With r²SCAN0, we obtain for Mn3B4 (Immm) (remark: in its own antiferromagnetic order) a total magnetic moment per atom of 0.0 μB per atom.
Calculations on half-Heusler GdPdBi with BLYP (remark: in its own antiferromagnetic order) yield a total magnetic moment per atom of 0.0 μB per atom.
Calculations on GdNi (Cmcm) with r²SCANh yield a total magnetic moment per atom of 3.8 μB per atom. In the lab, GdNi (Cmcm) shows a saturation moment per atom of 3.7 μB (bulk magnetization).
With vdW-DF-cx, we obtain for Cs2AgF4 (Cmce) (remark: in its own antiferromagnetic order) a total magnetic moment per atom of 0.0 μB per atom. Experiment gives Cs2AgF4 (Cmce) a saturation moment per atom of 0.1143 μB (K2NiF4-type layered perovskite, powder, 5 K, field-magnetization scan).